First-principles data

compound, symmetry, system, functional, result, experiment
trigonal selenium, -, -, revPBE+D3(BJ), shear modulus (Hill average) 26.59 GPa; Young's modulus (Hill average) 63.63 GPa; elastic constant C11 51.31 GPa; elastic constant C12 9.90 GPa; elastic constant C13 30.34 GPa, "shear modulus 6.6 GPa (trigonal gray, polycrystal), Young's modulus 24 GPa, C11 18.7 GPa (hexagonal, single crystal, 300 K), C12 6.6 GPa (at room temperature, on a single crystal), C13 26.2 GPa (hexagonal, single crystal, 300 K)"
AlAs₄GaIn₂, Pmm2, -0.8% biaxial strain in the (100) plane, PBE, mean electron effective mass 0.04 electron masses, -
HfN₄O₄W₂Zr, Cm, -, PBE0@PBE, calculated smallest direct gap 3.449 eV, -
ScTi₆V, P6̄m2, -, LDA, volume 16.2 Å³ per atom, -
TiTa2NbC4, Cmmm, -1.6% biaxial strain in the (001) plane, LDA, volume 10.3 Å³ per atom, -
GaN₂OTa, C2/m, on the lattice of AlTaN2O, PBEsol, mean electron effective mass 0.50 electron masses, -
titanium dioxide-II, Pbcn, -3% uniaxial strain along [010], GFN1-xTB (tight binding), volume 9.0 Å³ per atom, unstrained TiO2 (P42/mnm): volume 10.41 Å³/atom (diffraction)
AlAs₆Ga₅, P3m1, "+1.6% uniaxial strain along [1-100], other dimensions held", PET-OMAD-S (machine-learned potential), "energy relative to the unstrained cell 2.199 meV/atom; uniaxial stress, positive in tension 1.900 GPa", -
AsBr₂RbSn₂, P6̄m2, on the lattice of RbPb2AsBr2, r²SCAN, elastic constant C44 14.06 GPa; Poisson's ratio (Hill average) 0.312; longitudinal speed of sound in a polycrystal 2.941 km/s; transverse speed of sound in a polycrystal 1.538 km/s; elastic Debye temperature 158.6 K, -
CoFe₂Ni₂, I4mm, -3.6% uniaxial strain along [001], PBEsol, volume 10.6 Å³ per atom, -
AsBi₃Nb₂Ta₂, C2, -2% biaxial strain in the (001) plane, LDA, "density of states within about 0.2 eV of the Fermi level 0.262 states/eV per atom; mean in-plane stress, positive in tension -7.280 GPa", -
SrCd3Se4, Pm-3m, -, PET-OMat-S (machine-learned potential), shear modulus (Hill average) 26.77 GPa; Young's modulus (Hill average) 68.78 GPa; elastic constant C11 101.3 GPa; elastic constant C12 29.09 GPa; elastic constant C44 21.87 GPa, -